DFT results

compound & space group & system & theory & remark & result & measured \\
\hline
Cd$_3$ZnS$_2$Te$_2$ & Pmm2, orthorhombic & - & PBEsol & - & volume 27.6 Å³ per atom & - \\
Mg$_2$La$_2$CuAgP$_4$ & Cm, monoclinic & - & WC & doubtful: it includes the strain energy of another functional's geometry & formation energy -0.89 eV per atom & - \\
K$_2$Sn$_2$Se$_5$S & P1, triclinic & - & DD-r2SCANH & - & calculated band gap 2.39 eV & - \\
TaRh & P21/m & - & PBEsol & - & density of states within about 0.2 eV of the Fermi level 0.665 states/eV per atom; mean Fermi velocity 4.721 10⁵ m/s; shear modulus (Hill average) 84.94 GPa; Young's modulus (Hill average) 228.9 GPa; Drude plasma energy (mean over directions) 5.457 eV; resistivity times mean free path, ρλ (mean over directions) 9.215 10⁻¹⁶ Ω m² & - \\
InGa$_6$P$_7$ & Imm2, orthorhombic & +0.8% biaxial strain in the (001) plane & PBEsol & - & lattice constant a 3.916 Å; lattice constant b 27.47 Å; lattice constant c 5.460 Å; density 4.241 g/cm³; mean distance to the nearest neighbour 2.372 Å; shortest distance from Ga to its first shell of neighbours 2.355 Å & - \\
CdAt3 & C2 & - & r2SCAN & - & bulk modulus 6 GPa & - \\
Ga$_4$AlN$_5$ & I-4m2, tetragonal & on the lattice of In4AlN5 & HSE06 & - & calculated smallest direct gap 1.552 eV & Al0.2Ga0.8N (alloy, wurtzite, P63mc): band gap = 3.88 eV (film, 295 K, optical transmission) \\
ScSi$_2$TaO$_8$ & I-4m2, tetragonal & - & r2SCAN & without LO-TO splitting & highest zone-center phonon frequency 1049 cm⁻¹ & - \\
WTiSiGe$_3$ & Amm2, orthorhombic & - & HSE12+SOC & - & density of states within about 0.2 eV of the Fermi level 0.285 states/eV per atom & - \\
YAgF$_4$ & P4/mmm, tetragonal & - & SCAN & doubtful: it includes the strain energy of another functional's geometry & formation energy -3.33 eV per atom & - \\
TaPdNi2Ge2 & P4mm & - & SevenNet-0 (machine-learned potential) & - & bulk modulus 185 GPa & - \\
Pt3Al & R-3m & - & r2SCAN & - & volume 14.7 Å³ per atom & - \\